Calculated properties

## monoclinic ordered NaTa₀.₅Nb₀.₅O₃ in C2, #5
GGA-PBEsol results
hole mass (harmonic mean over directions): 2.463 m_e

## tetragonal TiGeO₄(001) surface in P4̄2₁m, #113, 17.6 Å film
GGA-PBE results
ionization potential: 5.73 eV

## InGa2AlAs4 in P3m1, Sn substituting for Ga (site 1 of 2), 25% Sn
GGA-PBEsol results
lattice constant a: 4.110 Å
lattice constant c: 13.76 Å
mean distance from the doped site to its 4 nearest neighbours: 2.687 Å
change in volume per atom: 3.878 %

## wurtzite InN in P63mc, As substituting for N, 1 in 18
GGA-PBEsol results
lattice constant a: 3.575 Å
lattice constant c: 5.795 Å
mean distance from the doped site to its 4 nearest neighbours: 2.496 Å
change in volume per atom: 3.443 %

## monoclinic RbH₂CdOI₃ in Cc, #9
HSE06@PBE results
calculated band gap: 3.63 eV

## Al2O3 in R3m, (11-20) surface, 6.0 Å film
DFT-LDA results
ionization potential: 6.88 eV

## orthorhombic ordered In₀.₆Ga₀.₄P₀.₆As₀.₄ in Imm2, #44
PET-MAD-S 1.6 (machine-learned potential) results
formation energy: -0.39 eV per atom

## Li in Fm-3m, (001) surface, 15.1 Å film
GGA-PBEsol results
work function: 3.18 eV
experimental value: Li (Im-3m): work function = 2.93 eV

## monoclinic TiMo₃Te₈ in Pm, #6, Bi-on-Te substitution (site 3 of 8), 6.25% Bi
rSCAN results
density of states within about 0.4 eV of the Fermi level: 0.472 states/eV per atom

## aluminum nitride (AlN), 2D form
HSE06 hybrid DFT results
calculated band gap: 4.06 eV

## MnP-type nickel monosilicide in Pnma, #62
GGA-PBEsol results
volume: 11.8 Å³ per atom
experimental value: volume = 12.09 Å³/atom (diffraction)

## orthorhombic Ru₃Co in Imm2, #44
GGA-PBE results
net magnetic moment: 0.15 μB per atom

## GaN, (110) film, about 8 Å thick, with Al for the outermost Ga
DFT-LDA results
calculated smallest direct gap: 2.020 eV

## rhombohedral LaNi₂Si(112̄0) surface in R3̄m, #166, 8.0 Å film
rVV10 results
density of states within about 0.2 eV of the Fermi level: 0.807 states/eV per atom

## TlGaSSe, As substituting for S in a sheet, 25% As
DFT-LDA results
remark: doubtful
work function: 5.80 eV

## TiMoC in I-4m2, (100) surface, 8.5 Å film
DFT-LDA results
remark: doubtful: it includes the strain energy of another functional's geometry
surface energy: 2.55 J/m²

## cubic Be₃Mn(111) surface in Pm3̄m, #221, 5.6 Å film
r2SCAN meta-GGA results
remark: doubtful
work function: 4.90 eV

## trigonal ordered CdS₀.₅Te₀.₅ in P3m1, #156
PET-OMAD-S (machine-learned potential) results
formation energy: -0.46 eV per atom

## platinum disulfide (PtS₂), neutral antisite S on the Pt sublattice in a sheet, under +2% of biaxial strain in its plane, 36-atom cell, S-rich
GGA-PBEsol results
formation energy: 1.37 eV

## KBi2 in I41/amd, Rb substituting for K, under +3.6% of biaxial strain in the (001) plane, 1 in 8
PET-OMat-S (machine-learned potential) results
substitution energy: 0.01 eV

## low-cristobalite AlPO4 in C2221
GGA-PBEsol results
shear modulus (Hill average): 28.48 GPa
Young's modulus (Hill average): 46.56 GPa
Poisson's ratio (Hill average): -0.183
longitudinal speed of sound in a polycrystal: 4.717 km/s
transverse speed of sound in a polycrystal: 3.583 km/s
elastic Debye temperature: 461.3 K
experimental value: AlPO4 (berlinite, P3121): shear modulus = 33 GPa (298 K, isotropic average, constant electric field); AlPO4 (α-quartz type, P3121): Poisson's ratio = 0.09 (298 K, Hill average from single-crystal constants, ultrasonic pulse), longitudinal speed of sound = 5.29 km/s (298 K, Hill average from single-crystal constants, ultrasonic pulse), transverse speed of sound = 3.55 km/s (298 K, Hill average from single-crystal constants, ultrasonic pulse), Debye temperature = 492.5 K (298 K, from elastic constants, ultrasonic pulse)

## cubic holmium bismuthide (HoBi) in Fm3̄m, #225, (001) face, 6.3 Å film
GGA-PBEsol results
surface energy: 0.57 J/m²

## Sn3S4Se2 in C2/m, sheet, 2 layers
PET-MAD-S 1.6+D3(BJ) (machine-learned potential) results
cleavage energy: 0.31 J/m²

## rhombohedral ordered Mg₀.₄Zn₀.₆Te(010) surface in R3m, #160, 6.6 Å film
HSE06+D3(BJ)-ATM results
electron affinity: 3.26 eV